Calculated properties

FeVO4 (P-43m); r2SCAN; net moment 0.0 μB per atom
ThPI (R-3m); r2SCAN; net moment 0.0 μB per atom
Ta3In2C2 (P63/mmc); r2SCAN; density 12.13 g/cm³; cohesive energy 6.75 eV/atom; states at Fermi level 0.32 per eV per atom
BaSr3(O2)4 (Cmmm); HSE06; theoretical band gap 4.3 eV
PbIn32Sn8S31 (R3); r2SCAN; net moment 0.0 μB per atom
K4TlVMo2O12 (P-1); r2SCAN; shear modulus 13 GPa; Young's modulus 33 GPa
AgTa3S6 (P321); r2SCAN+rVV10; net moment 0.0 μB per atom
WTeS (Cmc21); r2SCAN+rVV10; density 8.72 g/cm³; energy above competing phases 30 meV/atom; cohesive energy 5.12 eV/atom
Bi4Se (R-3m); r2SCAN+D4; volume 34 Å³ per atom
W14Os3Ir15 (P1); r2SCAN; shear modulus 209 GPa; Young's modulus 527 GPa
cubic BaZrO3, ion: H, by: interstitial, directions: 1; HSE06 (on a learned potential's structures, which DFT didn't relax again where its forces were small, with any size correction from that potential's own relaxations, and in HSE06's lattice); migration barrier for interstitial H along the easiest path, by HSE06 0.39 eV
NdNb3O9 (Pna21); HSE06 (remark: 4f levels left out); theoretical least direct gap 3.64 eV
CaLu2ZrTe6 (C2/m); G0W0 with spin-orbit coupling; theoretical band gap 1.2 eV
Co45Pt15N8 (P-3m1); r2SCAN; net moment 1.3 μB per atom
Ba2LuGaSnO3(101) surface (P4/nmm); r2SCAN; surface energy 0.7 J/m²
anti-Ruddlesden–Popper Ca4Bi2O; HSE06; theoretical least direct gap 1.74 eV
Ti3Os4Si (Im-3m); r2SCAN; mean surface energy of the equilibrium shape 3.07 J/m²; flatness of the equilibrium shape 1; elongation of the equilibrium shape 1; sphericity of the equilibrium shape 0.96; formation energy of a 5 nm particle -0.407 eV per atom
Ba2Sb (I4/mmm), (001) surface; PBEsol; work function 1.7 eV
Ca2CuAsTe (P63/mmc); r2SCAN+rVV10; net moment 0.0 μB per atom
ZrSiSe (P4/nmm); PBEsol; mean surface energy of the equilibrium shape 0.65 J/m²; share of the equilibrium shape on its main form of face 69 %; flatness of the equilibrium shape 4.74; elongation of the equilibrium shape 1; sphericity of the equilibrium shape 0.64; formation energy of a 5 nm particle -1.047 eV per atom
KNb2W13Bi2 (P4/nmm), spin-paired calculation; r2SCAN+rVV10; energy of formation 0.0 eV per atom
PdW4S8 (P63mc); r2SCAN; net moment 0.0 μB per atom
LiYO2 (Pnma); r2SCAN; bulk modulus 126 GPa
TlSbSe2 (C2/m); r2SCAN+rVV10; theoretical band gap 0.9 eV [experiment: TlSbSe2 (monoclinic, P21): band gap 0.82 eV (single crystal)]
BeS (Cc); r2SCAN; bulk modulus 83 GPa [experiment: BeS (F-43m): bulk modulus 105 GPa]
Sr2MgWO6(100) surface (I4/m); r2SCAN; ionization potential 6.0 eV
BaCd3Al2Si2O10F2 (C2); HSE06; theoretical least direct gap 4.69 eV; theoretical band gap with spin-orbit coupling 4.53 eV
LaCuSi(10-12) surface (P63/mmc); r2SCAN; surface energy 1.1 J/m²
CsY12Bi9Te6 (P-31m); r2SCAN+rVV10; mean surface energy of the equilibrium shape 0.32 J/m²; share of the equilibrium shape on its main form of face 60 %; flatness of the equilibrium shape 3.54; elongation of the equilibrium shape 1; sphericity of the equilibrium shape 0.68; formation energy of a 5 nm particle -1.130 eV per atom
MgAl3As3Te (Pca21); HSE06; net moment 0.0 μB per atom
TiOI2 (Cmc21), (510) surface; r2SCAN (remark: perhaps lowered by a distortion); surface energy 0.0 J/m²
La3YRu6Os2(02-21) surface (R-3m); r2SCAN (remark: on (02−21), C next to La and Ru, H to Ru and Y); energy of CH4's fragments side by side in r2SCAN -1.05 eV